| formula | space group | functional | atomic volume [A^3/atom] | lab value |
|---|---|---|---|---|
| WMo | Amm2 | MACE-MPA-0 (machine-learned potential) | 15.9 | - |
| orthorhombic MoCo2B4 | #71 | MACE-MPA-0 (machine-learned potential) | 8.2 | volume = 8.34 Å³/atom (diffraction) |
| trigonal InGa5P3As3 | #157 | r2SCAN | 22.3 | - |
| B2 CoAl | Pm-3m | PBE | 11.6 | - |
| orthorhombic BeBrCl | #46 | rev-vdW-DF2 | 24.1 | - |
| Zr3TiSe8 | Pmm2 | PBE+D3(BJ) | 24.8 | - |
| Pb2SeS | P4/mmm | PBEsol | 27.1 | - |
| trigonal CdGeI6 | #149 | PBE+D3(BJ) | 36.8 | - |
| trigonal GaAlP2 | #156 | PBE | 20.9 | - |
| Sc2O3 | R3m | PBEsol | 12.0 | Sc2O3 (Ia-3): volume = 11.80 Å³/atom (diffraction) |
| trigonal In2SeS | #156 | PET-OMat-S+D3(BJ) (machine-learned potential) | 27.7 | - |
| AlN | Fm-3m | PET-OMAD-S (machine-learned potential) | 8.3 | AlN (P63mc): volume = 10.43 Å³/atom (diffraction) |
| monoclinic MgSn3O4 | #11 | WC | 15.6 | - |
| orthorhombic InGa2Al2Sb5 | #44 | PBE | 31.1 | - |
| Mg2ZnO3 | Immm | PBE | 9.8 | - |
| rhombohedral RhPt | #166 | PBE | 14.8 | - |